First-principles data

| crystal | space group | system | functional | remark | result | experiment |
|---|---|---|---|---|---|---|
| cesium potassium cadmium selenide (CsKCdSe2) | P-4m2 | - | r²SCAN | - | elastic-constant Debye temperature TD 144.0 K | - |
| defect chalcopyrite Al2HgS4 | - | - | GGA-PBEsol | - | ΔHf -0.86 eV/atom | - |
| MnZn3 | Pm-3m | - | MACE-MPA-0 (machine-learned potential) | not the ground state | bulk modulus B 90 GPa | - |
| Ba3HfTi2O9 | P4mm | -3.6% biaxial strain in the (001) plane, other dimensions held | GGA-PBE | - | E_strain 48.30 meV atom⁻¹; average of the two in-plane principal stresses (tension taken as positive) -16.70 GPa | - |
| zinc-blende AlP | F-43m | +3% uniaxial strain along [001] | GGA-PBE | - | E_strain 5.121 meV atom⁻¹; σ (uniaxial, tension positive) 2.735 GPa | - |
| Ga2Se2Te | R-3m | - | PBE+D3 | - | DOS near EF (about ±0.2 eV) 0.292 states/eV per atom | - |
| Ti6BiSb | P-6m2 | - | LDA | - | DOS near EF (about ±0.2 eV) 1.517 states/eV per atom | - |
| I2KO8Rb | R-3m | - | GGA-PBEsol | - | direction-averaged hole mass mh (harmonic mean) 3.490 m_0 | - |
| ZrSi2CGe2 | Imm2 | - | GGA-PBEsol | - | DOS near EF (about ±0.2 eV) 0.116 states/eV per atom | - |
| rock-salt SeSr | Fm-3m | - | GGA-PBE | - | cell volume per atom 31.3 A^3/atom | volume = 30.23 Å³/atom (diffraction) |
| AgB2C2Cu | P-3m1 | - | rev-vdW-DF2 | doubtful | c 9.117 Å | - |
| ScTlSe2 | R-3m | -2.4% uniaxial strain along [0001] | GGA-PBE | - | E_strain 3.216 meV atom⁻¹; σ (uniaxial, tension positive) -1.592 GPa | - |
| rhombohedral GeSe | R3m | - | GGA-PBEsol | - | isotropic shear modulus μ (Hill approximation) 35.78 GPa; VRH-averaged elastic modulus E 86.92 GPa; elastic constant C11 121.4 GPa; elastic constant C12 24.97 GPa; elastic constant C13 31.50 GPa; elastic constant C33 59.95 GPa | - |
| Cu3GeO4 | Cm | at 6 GPa | rev-vdW-DF2 | - | DOS near EF (about ±0.2 eV) 0.730 states/eV per atom | - |
| Ge5Si2Sn3 | R3m | +1.6% uniaxial strain along [0001] | GGA-PBE | - | theoretical E_gap 0.00 eV | - |
| zirconium titanium nitride (ZrTi6N7) | C2/m | +1.6% biaxial strain in the (001) plane, other dimensions held | GGA-PBEsol | - | DOS near EF (about ±0.4 eV) 0.417 states/eV per atom; E_strain 10.16 meV atom⁻¹; average of the two in-plane principal stresses (tension taken as positive) 10.22 GPa | - |
| tantalum niobium sulfide (TaNbS5) | P1 | - | MACE-MPA-0+D3(BJ) (machine-learned potential) | without LO-TO splitting | maximum zone-center phonon frequency (no LO-TO splitting) 407 1/cm | - |
| lead beryllium sulfide (PbBeS2) | P3m1 | - | LDA | doubtful: it includes the strain energy of another functional's geometry | ΔHf -0.61 eV/atom | - |
| SSe7W4 | P3m1 | +2% biaxial strain in the (0001) plane, other dimensions held | GFN1-xTB (tight binding) | - | theoretical minimum vertical band gap 1.104 eV | - |
| Al2Ga2GeO8 | C2/m | - | AM05 | - | theoretical E_gap 2.99 eV | - |
| potassium iron zirconium fluoride (KFeZr2F11) | C2/m | - | r²SCAN | - | maximum site-projected spin moment 3.730 μB | - |
| In5AlP4As2 | P3m1 | - | r²SCAN | - | direction-averaged hole mass mh (harmonic mean) 0.217 m_0 | - |
| Rh-Cu compound RhCu | P-6m2 | - | SCAN | - | DOS near EF (about ±0.2 eV) 0.981 states/eV per atom; Fermi velocity averaged over the Fermi surface 3.706 10⁵ m/s; spin polarization P close to the Fermi level -39.94 %; maximum site-projected spin moment 0.485 μB | - |
| MoWCo4 | F-43m | - | GGA-PBE | - | DOS near EF (about ±0.2 eV) 1.657 states/eV per atom; spin polarization P close to the Fermi level -14.12 %; maximum site-projected spin moment 0.436 μB | - |
| As3Ga4P | R3m | - | GFN1-xTB (tight binding) | without LO-TO splitting | maximum zone-center phonon frequency (no LO-TO splitting) 316 1/cm | - |
| tungsten molybdenum oxide (WMoO6) | - | sheet, +1.6% biaxial strain in its plane | MS2 | doubtful | VBM depth below vacuum 8.38 eV | - |
| fcc La | Fm-3m | - | r²SCAN | - | ρ_calc 6.242 g cm⁻³; mean NN distance 3.739 Å; a-axis lattice constant 5.287 Å; mean distance between the lanthanum site and the 12 closest atoms 3.739 Å | density = 6.15 g/cm³ (fcc, 293 K), a = 5.307 Å (β (fcc), 99.6% pure) |
| Ba2TiTaO6 | P4/mmm | +3.38% shear strain between [100] and [001] | GGA-PBEsol | - | DOS near EF (about ±0.2 eV) 0.229 states/eV per atom | - |
| indium gallium phosphide (InGa2P3) | Cm | - | GGA-PBEsol | - | shortest Ga nearest-neighbour distance 2.347 Å; maximum first-shell bond length around gallium 2.397 Å | - |
| Mg-Ag-In compound Mg3Ag4In | R-3m | +0.5% biaxial strain in the (0001) plane | r²SCAN | - | DOS near EF (about ±0.2 eV) 0.241 states/eV per atom; E_strain 0.495 meV atom⁻¹; average of the two in-plane principal stresses (tension taken as positive) 0.854 GPa | - |
| gamma-In2S3 | P-3m1 | - | HSE06@PBE | - | theoretical E_gap 1.27 eV | In2S3 (γ, P-3m1): optical gap = 1.88 eV (300 K, As-doped, absorption) |
| manganese indium titanium oxide (MnIn2TiO6) | P-6m2 | on the lattice of CoIn2TiO6 | GGA-PBEsol | - | theoretical E_gap 0.00 eV | - |